Calculated properties

compound & symmetry & case & theory & result & observed \\
\hline
HfNi$_2$ZnSb$_2$ (hafnium nickel zinc antimonide) & #160 & - & DFT-PBE & E$_f$ -0.4 eV/atom & - \\
Ca$_2$NO$_3$P & #62 & - & G0W0@r²SCAN & computed difference between the direct and fundamental G0W0 band gaps without excitonic effects 0.00 eV & - \\
KPdRhF6 & P4mm & - & hybrid DFT (HSE06) & maximum atomic magnetic moment μ$_{max}$ 1.35 μ_B; magnetic polarization J 0.01 T; E(lowest non-FM order) − E(FM) -33 meV per magnetic atom & - \\
S$_3$SeSn$_2$ & #6 & - & r²SCAN+rVV10 & first-step O$_2$ uptake by mass 3.9 % & - \\
LiTiCu$_2$ intermetallic & #129 & - & DFT (r2SCAN) & maximum atomic magnetic moment μ$_{max}$ 0.40 μ_B; magnetic polarization J 0.00 T; modulus of the electron spin polarization P(E$_F$) 0.0 %; E(lowest non-FM order) − E(FM) -1 meV per magnetic atom & - \\
Nb$_4$CoSi (niobium cobalt silicide) & #124 & - & DFT (r2SCAN) & crystal density 7.97 g/cm^3; E$_{compound}$ − E$_{competing}$ phases 25 meV atom⁻¹; E$_{coh}$ 6.20 eV/atom; total DOS at the Fermi energy 0.87 per eV per atom & - \\
Be$_2$N$_2$OSi & #26 & - & DFT (r2SCAN) & crystal density 3.17 g/cm^3; E$_{compound}$ − E$_{competing}$ phases 27 meV atom⁻¹; E$_{coh}$ 6.01 eV/atom & - \\
LaPd$_3$Ge$_2$ (lanthanum palladium germanide) & #191 & - & DFT (r2SCAN) & crystal density 8.93 g/cm^3; E$_{coh}$ 4.67 eV/atom; total DOS at the Fermi energy 0.93 per eV per atom & - \\
Sr2Ni3Sb2O12 & C2/m & - & DFT (r2SCAN) & volume per atom 13 A^3/atom & - \\
Lu$_2$Fe$_3$Co intermetallic & #166 & transition: Curie & r²SCAN linear response, mean field & mean-field T$_C$ from linear-response exchange parameters 1877 K & - \\
r-BS & #166 & - & DFT (r2SCAN) & crystal density 2.46 g/cm^3; E$_{compound}$ − E$_{competing}$ phases 6 meV atom⁻¹; E$_{coh}$ 5.02 eV/atom & - \\
Lu$_2$MgO$_4$ (lutetium magnesium oxide) & #227 & - & DFT (r2SCAN) & net magnetic moment μ 0.0 μ_B/atom & - \\
Bi$_3$Se$_4$ (bismuth selenide) & #166 & - & r²SCAN+rVV10 & crystal density 7.69 g/cm^3; E$_{compound}$ − E$_{competing}$ phases 76 meV atom⁻¹; E$_{coh}$ 2.98 eV/atom; total DOS at the Fermi energy 0.37 per eV per atom & - \\
K$_2$LiCrF$_6$ (potassium lithium chromium fluoride) & #123 & - & hybrid DFT (HSE06) & volume per atom 13 A^3/atom & - \\
LiSrAs & P-6m2 & - & DFT (r2SCAN) & volume per atom 24 A^3/atom & LiSrAs (Pnma): volume 23.13 Å³/atom (295 K, diffraction) \\
Rb$_2$PbTa$_2$O$_7$ (rubidium lead tantalum oxide) & #139 & - & DFT (r2SCAN) & volume per atom 15 A^3/atom & - \\
LaPt$_2$Cu$_3$ intermetallic & #191 & - & DFT (r2SCAN) & volume per atom 17 A^3/atom & - \\
CsLiCrO$_4$ (cesium lithium chromium oxide) & #82 & - & DFT (r2SCAN) & computed min. direct gap 3.50 eV & - \\
Sr$_3$Mn$_2$ZnP$_4$ (strontium manganese zinc phosphide) & #156 & - & r²SCAN+rVV10 & computed band gap 0.0 eV & - \\
LaZn$_2$Ga$_2$ intermetallic & #139 & - & the RPA on formation and cohesion (on PBEsol's orbitals) & formation energy in the random phase approximation -0.56 eV/atom & - \\
GeO$_6$Th$_2$ & #68 & - & DFT (r2SCAN) & net magnetic moment μ 0.0 μ_B/atom & - \\
HgIBr & Cm & - & r²SCAN+D4 & E$_f$ -0.4 eV/atom & - \\
Fe$_3$Te (iron telluride) & #164 & - & DFT (r2SCAN) & E$_f$ 0.0 eV/atom & - \\
ReAl intermetallic & #129 & - & DFT (r2SCAN) & B$_0$ 238 GPa & - \\